Calculated properties

Crystal & Symmetry & Case & Method & Remark & Result & measured \\
\hline
pyrochlore Gd2Mn2O7 & - & - & DFT-r2SCAN & - & highest magnetic moment on any atom 6.81 Bohr magnetons; volume magnetization μ_0M 1.87 T; E(lowest non-FM order) − E(FM) 4 meV per magnetic atom & - \\
AuAl31O48 & No. 146 & - & DFT-r2SCAN & the magnetic order is undecided & highest magnetic moment on any atom 0.84 Bohr magnetons; volume magnetization μ_0M 0.03 T; E(lowest non-FM order) − E(FM) 0.0 meV per magnetic atom & - \\
bismuthyl nitrate (BiO(NO3)) & No. 39 & - & DFT-r2SCAN & - & mean atomic volume 14 Å³/atom & - \\
Sc12Ni6In & No. 204 & - & DFT-r2SCAN & - & theoretical bandgap 0.0 eV & - \\
Bi3GaTa12O36 & Cm & no spin & r2SCANh & - & theoretical bandgap 4.2 eV & - \\
Zn2GeSiP4 & I-4 & - & evGW0 & - & theoretical bandgap 2.1 eV & - \\
FeAsTe & No. 14 & neutral tellurium vacancy defect (Vac_Te) & r2SCAN+rVV10 & - & vacancy-induced Δμ_tot 0.00 Bohr magnetons & - \\
MgGa2GeN4(110) & No. 31 & - & r2SCAN+rVV10 & - & surface formation energy 1.9 J/m2 & - \\
Pd3B & Pnma & interstitial H & DFT-r2SCAN & - & binding energy (BE) of one additional H atom -0.22 eV; lattice volume expansion due to a single hydrogen interstitial 2.4 Å^3; change in total magnetization of the cell upon insertion of one H atom 0.00 Bohr magnetons & - \\
Ca3Ni3Cu & No. 63 & - & DFT-r2SCAN & - & theoretical bandgap 0.0 eV & - \\
dilead oxide sulfate (Pb2O(SO4)) & No. 12 & - & the study of doping limits (r2SCAN, against HSE06's band edges) & - & E_F − E_V at the p-type doping limit 1.06 eV & - \\
magnesium dioxide (MgO2) & No. 205 & - & DFT-HSE06 & - & theoretical minimum direct band gap 6.46 eV & MgO2 (Pa-3): optical gap = 4.41 eV (nanostructure, UV-Vis absorption) \\